PET-OMat-S (machine-learned potential) predicts that orthorhombic GdVO$_3$ (remark: not the ground state) has a lowest optical-branch frequency at the BZ center (negative for an imaginary mode) of 81.41 cm⁻¹.

HISS gives the (100) surface of Mn2Ga5 in P4/mbm (4.3 Å film) (remark: doubtful) a spin polarisation in the vicinity of the Fermi level of -3.35 %.

r2SCAN meta-GGA predicts that S substituting for Cl in LuH2O2Cl in Pnma (1 in 8) has a total spin moment m$_s$ of the cell of 1 μB and a maximum local spin moment of 0.649 μB.

AM05 predicts that a neutral Pt interstitial in Pt2BiSb in P-6m2 (32-atom cell, from the pure elements) (remark: doubtful: it includes the strain energy of another functional's geometry) has a defect formation energy of 0.7 eV.

HSE06 hybrid DFT predicts that the (100) surface of NiBiO4 in I41md (10.0 Å film) has a net spin moment of 0.2 μB per atom.

SOGGA11 gives neutral interstitial titanium in HfTi$_5$AlC$_3$ in R3m, No. 160 (40-atom supercell, referenced to the pure elements) (remark: doubtful: it includes the strain energy of another functional's geometry) a defect formation energy of 4.8 eV.

optB86b-vdW gives the (100) facet of NbAsO$_5$ in P4/n, No. 85 (16.5 Å thin film) an electron affinity of 5.4 eV.

r2SCAN meta-GGA predicts that Ag substituting for Rh in ScRh2Pt in P4/mmm (25% Ag) has an average DOS within approximately ±0.4 eV of the Fermi level of 0.726 states/eV per atom.

r²SCAN+D3(BJ)-ATM gives a gold substitutional on mercury in Mg$_3$HgSe$_4$ in Pmn2$_1$, No. 31 (sublattice concentration 1/4) a total spin moment m$_s$ of the cell of 1 μB and a maximum local spin moment of 0.268 μB.

DFT-LDA predicts that a neutral missing nickel atom (next to 12 Ni) in Ni$_7$Sn in Fm-3m, No. 225 (supercell of 32 atoms) has an average DOS within approximately ±0.4 eV of the Fermi level of 1.451 states/eV per atom, a spin polarisation in the vicinity of the Fermi level of -32.12 %, a total spin moment m$_s$ of the cell of 9.35 μB and a maximum local spin moment of 0.532 μB.

DFT (PBEsol) predicts that a vanadium substitutional on tantalum (next to 8 Mo and 6 Ta) in Ta$_3$Mo$_5$ in I4mm, No. 107 (sublattice concentration 1/12) has a ΔE$_{sub}$ of 0.3 eV.

r²SCAN+D3(BJ) predicts that Bi4SeS3Cl4 in Pm has a formation energy per atom of -0.8 eV/atom.

DFT (PBEsol) predicts that a molybdenum substitutional on manganese (next to 12 Ni) in Mn$_2$CoNi$_5$ in P4/mmm, No. 123 (sublattice concentration 1/8) has an average DOS within approximately ±0.4 eV of the Fermi level of 1.165 states/eV per atom, a spin polarisation in the vicinity of the Fermi level of 18.04 %, a total spin moment m$_s$ of the cell of 31.84 μB and a maximum local spin moment of 3.136 μB.

M08-SO gives a neutral gallium-on-aluminum antisite in InGa$_2$AlP$_4$ in Pmm2, No. 25 (supercell of 32 atoms) a calculated largest spacing between adjacent energy levels near the Fermi level of 3.806 eV and a calculated gap between the highest occupied and lowest unoccupied levels of 3.806 eV.

r2SCAN meta-GGA gives the (11-20) facet of CaNbO$_3$ in R3c, No. 161 (11.1 Å thin film) a mean nearest-neighbour (NN) spacing of 2.034 Å, a film thickness measured between the outermost atomic centers of 10.32 Å and a shortest interatomic distance of 1.859 Å.

DD-RSH-CAM predicts that β-BiTaO$_4$ has a calculated largest spacing between adjacent energy levels near the Fermi level of 4.876 eV and a calculated gap between the highest occupied and lowest unoccupied levels of 4.876 eV. Experiment gives BiTaO4 (P-1) a band gap of 3.06 eV (powder, UV-vis diffuse reflectance).

DFT-LDA gives an indium substitutional on tin (site 1 of 2) in Ta$_2$Sn$_3$Se$_{10}$ in P-1, No. 2 (sublattice concentration 1/6) an average DOS within approximately ±0.4 eV of the Fermi level of 0.318 states/eV per atom.

SG4 gives a film, in (100) orientation, of La$_5$Ir$_2$Zn$_5$ (with a thickness of about 12 Å, orientation given in the ordered crystal's own axes) an average DOS within approximately ±0.2 eV of the Fermi level of 0.857 states/eV per atom.

r2SCAN meta-GGA predicts that a neutral missing gallium atom in Ti$_5$GaSb$_2$ in I4/mcm, No. 140 (supercell of 32 atoms) has an average outward movement of the atoms coordinating the defect site of -0.037 Å and a maximum host-atom displacement of 0.051 Å.

r²SCAN+rVV10 gives neutral interstitial carbon in Y$_6$In$_2$CO in Fm-3m, No. 225 (supercell of 30 atoms) an average DOS within approximately ±0.4 eV of the Fermi level of 0.385 states/eV per atom.

r2SCAN meta-GGA predicts that the (101) facet of V$_8$Cr in I4/mmm, No. 139 (5.6 Å thin film) has an average DOS within approximately ±0.2 eV of the Fermi level of 1.306 states/eV per atom.

r2SCAN meta-GGA gives the (10-11) facet of Co$_3$Ni$_2$ in R-3m, No. 166 (4.2 Å thin film) a work function φ of 4.6 eV.

MACE-MPA-0+D3(BJ) (machine-learned potential) gives a neutral iodine-on-lead antisite in CsPbI$_3$ in Cmcm, No. 63 (30-atom supercell, referenced to the pure elements) (remark: doubtful: the cell, or its vacuum, may be too small for this result) a defect formation energy of 2.5 eV.

HSE06 hybrid DFT predicts that a neutral missing strontium atom in SrLaSi$_4$ in I-4m2, No. 119 (supercell of 30 atoms) has an average DOS within approximately ±0.4 eV of the Fermi level of 0.249 states/eV per atom.